Calculated properties

Formula, Symmetry, Case, Theory, Result, experiment
WC-type MoP, -, -1% biaxial strain parallel to (11-20), GGA-PBEsol, theoretical VBM–CBM gap 0.00 eV, "unstrained MoP (P-6m2): band gap 0 eV (a metal, no gap)"
Rh4CuAl5, P-6m2, -, vdW-DF-C09, electronic DOS in a window of about ±0.2 eV centered on the Fermi energy 0.595 states/eV per atom, -
In4P3Bi, "Amm2, #38", -, r2SCAN+D3(BJ)+SOC, atomic volume 28.2 Å³ per atom, -
TiMoN, "P31m, #157", -, OFR2, electronic DOS in a window of about ±0.2 eV centered on the Fermi energy 0.471 states/eV per atom, -
CaMg2NSb, "P4/mmm, #123", -, r²SCAN, directionally averaged hole effective mass (harmonic mean) 0.134 m_e, -
TiWIr6, "P4/mmm, #123", -, WC, theoretical VBM–CBM gap 0.00 eV, -
MgO2, Pa-3, -, GLLB-SC, theoretical VBM–CBM gap 6.74 eV, "MgO2 (Pa-3): optical gap 4.41 eV (nanostructure, UV-Vis absorption)"
HfTiC, "Fmmm, #69", fixed HfMoC cell, HSE, theoretical VBM–CBM gap 0.00 eV, -
NbTa2W3, "Cmm2, #35", -, GGA-PBEsol, electronic DOS in a window of about ±0.2 eV centered on the Fermi energy 0.719 states/eV per atom; polycrystalline shear modulus in the Voigt-Reuss-Hill approximation 93.95 GPa; Young's modulus (Voigt–Reuss–Hill average) 250.7 GPa; direction-averaged Drude plasma frequency 6.818 eV; orientation-averaged ρλ product 7.325 10⁻¹⁶ Ω m²; ν (Hill average) 0.334, -
Ga3Al3P2Sb4, "P3m1, #156", -, GGA-PBEsol, heat of formation -0.14 eV per atom, -
HfGeO4, "I41/a, #88", under uniaxial strain of -1.2% in the [100] direction, TASK, theoretical min. direct gap 5.993 eV, -
Sr2SCl2, "R-3m, #166", -, LDA, directionally averaged hole effective mass (harmonic mean) 0.925 m_e; polycrystalline shear modulus in the Voigt-Reuss-Hill approximation 18.37 GPa; Young's modulus (Voigt–Reuss–Hill average) 47.95 GPa; stiffness matrix element C11 76.08 GPa; stiffness matrix element C12 27.43 GPa, -